Computed values

1. Zr2TiS4Se2 (P3m1): N12-SX computed VBM–CBM gap 0.8 eV
2. A15 Nb$_3$Al, -1.5% uniaxial strain along [001], other dimensions held: rVV10 computed VBM–CBM gap 0.0 eV [experiment: unstrained Nb3Al (Pm-3n): band gap = 0 eV (a metal, no gap)]
3. MgAgAs-type TiPtGe, +1.2% biaxial strain in the (110) plane: hybrid DFT (HSE06) computed VBM–CBM gap 1.5 eV
4. rhombohedral Cu$_2$TeBr$_6$ (R$\bar{3}$): RS-DDH computed VBM–CBM gap 2.2 eV
5. monoclinic PtC$_2$O$_4$ (P2$_1$/c): DFT (PBEsol) computed VBM–CBM gap 1.4 eV
6. tetragonal HgHF (P4/nmm): DFT (PBEsol) computed VBM–CBM gap 0.0 eV
7. trigonal lanthanum lutetium oxide (LaLuO$_3$) (P3m1): hybrid DFT (HSE06) computed VBM–CBM gap 5.7 eV [experiment: LaLuO3 (Pnma): optical gap = 5.6 eV (at an unstated temperature, on a single crystal)]
8. orthorhombic Ta$_5$Al intermetallic (Cmmm), +0.75% uniaxial strain along [010]: DFT (LDA) computed VBM–CBM gap 0.0 eV
9. SnSiP2 (I-42d), on the lattice of ZnSiP2: hybrid DFT (HSE06) computed VBM–CBM gap 0.0 eV
10. Ca2LaTaO6 (P21/c): HSEsol computed VBM–CBM gap 5.3 eV
11. orthorhombic cadmium lead tin sulfide (Cd$_2$Pb$_3$Sn$_3$S$_8$) (Pmm2), +1% uniaxial strain along [100]: DFT (r2SCAN) computed VBM–CBM gap 0.0 eV
12. tetragonal Mg$_2$Y$_3$ intermetallic (P4/mmm): revTPSS computed VBM–CBM gap 0.0 eV
13. Ag2SnSe2Te (Cmc21), at 1.5 GPa: hybrid DFT (HSE06) computed VBM–CBM gap 0.9 eV
14. Zr2TiS3Se3 (R3), -0.5% uniaxial strain along [11-20]: vdW-DF3-opt2 computed VBM–CBM gap 0.2 eV
15. trigonal ZrS$_2$O$_6$ (P$\bar{3}$m1): GW (G0W0 from r2SCAN) computed VBM–CBM gap 6.0 eV
16. monoclinic rhodium manganese nickel selenide (RhMnNi$_2$Se$_8$) (C2/m), at 4 GPa: vdW-DF2 (remark: not the ground state) computed VBM–CBM gap 0.0 eV